rhombohedral Cd1 F3 Na1 in R3c, ion: Na, by: vacancy, directions: 3 / r²SCAN (on a learned potential's structures, which DFT didn't relax again where its forces were small, with any size correction from that potential's own relaxations) / 3D Na vacancy migration barrier: 0.98 eV
orthorhombic Al6 O11 Sr2 in Pnnm / NEVPT2 / Cr³⁺ ⁴T2 band energy: 2.24 eV / E(⁴T_1(F)) of Cr³⁺: 3.32 eV
MoSe2: monolayer MoSe2 with 1 F, 1 Mo and 1 O added, and 1 Se removed, structure bda636 / our DFT code (PBEsol) / energy change from the start: 0.77 eV
trigonal zinc hydroxide in P-3m1 / HSE / calculated E_g^dir: 4.90 eV
cubic H6 Na2 Pd1 in Fm-3m / r²SCAN+rVV10 / V/N: 10.4 Å³ per atom
LiCaH3 in Pm-3m / an optimally tuned hybrid (PBE-based) / calculated band gap indirectness (E_dir − E_g) from the optimally tuned hybrid: 1.47 eV / tuned SR EXX fraction: 34.5 % / Wannier function spread (tuning orbital): 1.59 Å²
orthorhombic Al1 Re1 Si1 in Cmcm / LDA / V/N: 13.2 Å³ per atom
orthorhombic Ba3 Nd8 O20 Pb1 Pd4 in Pnc2 / r²SCAN / E_f: -2.76 eV per atom
monoclinic B1 Ba1 Na1 O3 in C2/m / GGA-PBE / E_f: -2.52 eV per atom
SiC: 4H-SiC with 1 B, 2 C and 1 O added, and 1 Si removed, in charge state −1, structure 9df885 / our DFT code (PBEsol) / energy change from the start: -0.42 eV
monoclinic Ce4 H7 N7 in Cm / GGA-PBEsol / E_f: -0.88 eV per atom
orthorhombic In3 Pt5 in Immm / r²SCAN / volumetric mass density: 14.88 g/cm³ / cohesive energy of the solid: 4.93 eV per atom / DOS at the Fermi level: 0.398 per eV per atom
tetragonal strontium hydride iodide in P4/nmm / a calculation of Eu²⁺'s light (r²SCAN+U ΔSCF and a learned potential's force constants) / full width at half maximum of Eu2+ emission (300 K): 326 meV
GaOCl in Pca21 / GLLB-SC / calculated difference between the direct and fundamental band gaps (GLLB-SC): 0.00 eV
Hg displaced from its lattice site in GaSb at −1% strain / VASP (LDA) / threshold displacement energy: 6.71 eV / e-beam energy at the onset of atomic displacement: 431 keV / E_a (return): 0.169 eV / relaxation volume Ω_rel of the pair: -13.8 Å3
tetragonal Co2 Ni1 Ti1(111) slab in P4/mmm / learned potential, on a structure that it relaxed and DFT didn't / MLIP adsorption energy E_ads of H at the MLIP-relaxed geometry: -0.77 eV / MLIP adsorption energy E_ads of N at the MLIP-relaxed geometry: -0.74 eV / MLIP adsorption energy difference (H minus N) at MLIP-optimized geometries: -0.03 eV
orthorhombic Ac1 In1 Pt1 Sn2(112) slab in Imm2 / RPBE / RPBE E_ad(CH₃): 0.90 eV / DFT (RPBE) adsorption energy for C*: 3.61 eV / RPBE ΔΔE_ads (C − CH₃): 2.71 eV
In2Te5(I) in Cc / r²SCAN+rVV10 / E_f: -0.31 eV per atom; vs observed: In2Te5 (phase not stated): formation enthalpy = -175.3 kJ/mol (298.15 K)
CN|Si1Ge1Si1|F at −2.1% strain with 20×10¹² electrons per cm² / our DFT code (LDA, charged gate) / V_g: -1.84 V / capacitance-equivalent oxide thickness: 1.68 nm
tetragonal As4 Ni3 Pr2 in P-4m2 / r²SCAN / V/N: 18.2 Å³ per atom
ScAlO3 in R3c / r²SCAN / V/N: 9.8 Å³ per atom; vs observed: ScAlO3 (Pnma): volume = 9.30 Å³/atom (283 K, diffraction)
Ba5Nb2O10 in Pm / r²SCAN / E_f: -3.05 eV per atom
Nd2O2Te in I4/mmm / r²SCAN+rVV10 / E_f: -3.22 eV per atom
cubic Mg1 Pd2 Tl1 in Fm-3m / r²SCAN+rVV10 / V/N: 16.9 Å³ per atom